First-principles data

[r²SCAN+U] Sr2CuO2(CO3) (space group #87): largest local spin moment inside an integration sphere = 0.58 Bohr magnetons, average spin splitting in the highest 1 eV of occupied states = 0.014 eV, average spin splitting within 1 eV above the conduction band minimum = 0.024 eV, ΔE (lowest non-altermagnetic order minus lowest altermagnetic order) = -0.1 meV per magnetic atom
[r²SCAN+rVV10] manganese monotelluride (space group #11): largest local spin moment inside an integration sphere = 4.26 Bohr magnetons [experiment: MnTe (NiAs type, P63/mmc): ordered moment = 5 μB (for Mn)]
[r2SCAN meta-GGA] W3MnIr4 (space group I4/mmm): largest local spin moment inside an integration sphere = 3.23 Bohr magnetons
[r²SCAN+U] Mn(VO)2(PO4)2 (space group #14): largest local spin moment inside an integration sphere = 4.15 Bohr magnetons, ΔE (lowest non-altermagnetic order minus lowest altermagnetic order) = -18 meV per magnetic atom
[r2SCAN meta-GGA] YCoB2 (space group #62): largest local spin moment inside an integration sphere = 0.72 Bohr magnetons
[r2SCAN meta-GGA] europium (space group #67): largest local spin moment inside an integration sphere = 7.28 Bohr magnetons [experiment: Eu (phase not stated): ordered moment = 5.9 μB (for Eu, 4.2 K, neutron diffraction)]
[r²SCAN+rVV10] Rb2MgPa2Te6 (space group C2/m): largest local spin moment inside an integration sphere = 1.07 Bohr magnetons
[r2SCAN meta-GGA] NbFeIrAl (space group F-43m): largest local spin moment inside an integration sphere = 2.12 Bohr magnetons
[r²SCAN+U] SrCr2F6 (space group C2/m): largest local spin moment inside an integration sphere = 3.09 Bohr magnetons
[r2SCAN meta-GGA] Mg2ZrAg (space group #123): largest local spin moment inside an integration sphere = 0.48 Bohr magnetons
[r2SCAN meta-GGA] Sc2ZrSi2 (space group #127): largest local spin moment inside an integration sphere = 0.27 Bohr magnetons, average spin splitting in the highest 1 eV of occupied states = 0.014 eV, average spin splitting within 1 eV above the conduction band minimum = 0.037 eV, maximum current spin polarization = 0.0 %, ΔE (lowest non-altermagnetic order minus lowest altermagnetic order) = 3.3 meV per magnetic atom
[r²SCAN+U] KFe(HPO3)2 (space group P63mc): largest local spin moment inside an integration sphere = 4.09 Bohr magnetons, ΔE (lowest non-altermagnetic order minus lowest altermagnetic order) = -9.2 meV per magnetic atom
[r2SCAN meta-GGA] CdIrAsO6 (space group #163): largest local spin moment inside an integration sphere = 0.77 Bohr magnetons
[r²SCAN+rVV10] Rb6TcP4 (space group #186): largest local spin moment inside an integration sphere = 0.25 Bohr magnetons, average spin splitting in the highest 1 eV of occupied states = 0.001 eV, average spin splitting within 1 eV above the conduction band minimum = 0.006 eV, maximum current spin polarization = 0.0 %
[r2SCAN meta-GGA] i-MAX Zr2Cr4Al3C3: largest local spin moment inside an integration sphere = 1.34 Bohr magnetons, ΔE (lowest non-altermagnetic order minus lowest altermagnetic order) = -33 meV per magnetic atom
[r²SCAN+rVV10] CsGd2CuS4 (space group Cmcm): largest local spin moment inside an integration sphere = 6.95 Bohr magnetons, ΔE (lowest non-altermagnetic order minus lowest altermagnetic order) = -3.6 meV per magnetic atom
[r²SCAN+U] perovskite cerium scandate: largest local spin moment inside an integration sphere = 0.93 Bohr magnetons, ΔE (lowest non-altermagnetic order minus lowest altermagnetic order) = -0.1 meV per magnetic atom
[r²SCAN+U] LaCu3Cr4O12 (space group #204): largest local spin moment inside an integration sphere = 2.22 Bohr magnetons, ΔE (lowest non-altermagnetic order minus lowest altermagnetic order) = -41 meV per magnetic atom [experiment: ordered moment = 1.6 μB (for Cr, 5 K, neutron powder diffraction)]
[r²SCAN+U+rVV10] Fe2HBr6 (space group #2): largest local spin moment inside an integration sphere = 3.83 Bohr magnetons
[r2SCAN meta-GGA] RbNi(CN)2Br (space group #139): largest local spin moment inside an integration sphere = 1.58 Bohr magnetons
[r2SCAN meta-GGA] Ti6CoNi (space group I4/mmm): largest local spin moment inside an integration sphere = 1.31 Bohr magnetons
[r2SCAN meta-GGA] chromium(III) nitride (space group #194): largest local spin moment inside an integration sphere = 2.19 Bohr magnetons, ΔE (lowest non-altermagnetic order minus lowest altermagnetic order) = -207 meV per magnetic atom [experiment: CrN (orthorhombic, Pnma): ordered moment = 2.4 μB (for Cr)]
[r2SCAN meta-GGA] ZnPdF4 (space group #15): largest local spin moment inside an integration sphere = 1.43 Bohr magnetons
[r2SCAN meta-GGA] Mn2S3 (space group R-3): largest local spin moment inside an integration sphere = 4.05 Bohr magnetons
[r²SCAN+U+rVV10] BeFe2Br8 (space group #1): largest local spin moment inside an integration sphere = 3.84 Bohr magnetons
[r²SCAN+rVV10] Tl4La3PuS8 (space group #166): largest local spin moment inside an integration sphere = 4.74 Bohr magnetons
[r²SCAN+U] CoGeAsO6 (space group #15): largest local spin moment inside an integration sphere = 3.07 Bohr magnetons, average spin splitting in the highest 1 eV of occupied states = 0.036 eV, average spin splitting within 1 eV above the conduction band minimum = 0.035 eV, ΔE (lowest non-altermagnetic order minus lowest altermagnetic order) = 11 meV per magnetic atom
[r²SCAN+rVV10] Ba2LaNpS6 (space group #14): largest local spin moment inside an integration sphere = 2.32 Bohr magnetons, ΔE (lowest non-altermagnetic order minus lowest altermagnetic order) = -4.9 meV per magnetic atom
[r²SCAN+U] Mg14CrVO16 (space group #123): largest local spin moment inside an integration sphere = 3.17 Bohr magnetons
[r²SCAN+U+rVV10] K2LiVBr6 (space group C2/m): largest local spin moment inside an integration sphere = 1.84 Bohr magnetons
[r2SCAN meta-GGA] Mn4Pd5Pt4 (space group #87): largest local spin moment inside an integration sphere = 4.09 Bohr magnetons, ΔE (lowest non-altermagnetic order minus lowest altermagnetic order) = -58 meV per magnetic atom
[r²SCAN+U] Sr2CuPdO4 (space group #123): largest local spin moment inside an integration sphere = 0.59 Bohr magnetons